Calculated properties

Mn₅GaSe₈ (#216) / r²SCAN / cell volume per atom: 22 Å3/atom
MgHgO₂ (#166) / r²SCAN / cell volume per atom: 13 Å3/atom
monoclinic TaTe₂ (#12) / r2SCAN+rVV10 / cell volume per atom: 27 Å3/atom; vs experiment: volume 26.32 Å³/atom (diffraction)
LaScTeO₆ (#163) / r²SCAN / cell volume per atom: 14 Å3/atom
NdPdAs (#194) / r²SCAN / cell volume per atom: 21 Å3/atom
Hg₂ZnS₃ (#156) / r²SCAN / cell volume per atom: 24 Å3/atom
NiSiO3 (C2/c) / r2SCAN+U / cell volume per atom: 11 Å3/atom
Ba₂PCl (#166) / r2SCAN+rVV10 / cell volume per atom: 35 Å3/atom; vs experiment: volume 35.15 Å³/atom (diffraction)
Sr₆TiO₈ (#225) / r²SCAN / cell volume per atom: 17 Å3/atom
NaCu₂NbS₄ (#40) / r²SCAN / cell volume per atom: 24 Å3/atom; vs experiment: volume 23.40 Å³/atom (150 K, diffraction)
LaNbO₃(TeO₃) (#2) / r²SCAN / cell volume per atom: 15 Å3/atom; vs experiment: volume 14.45 Å³/atom (diffraction)
La₃(BO₃)S₃ (#2) / r²SCAN / cell volume per atom: 19 Å3/atom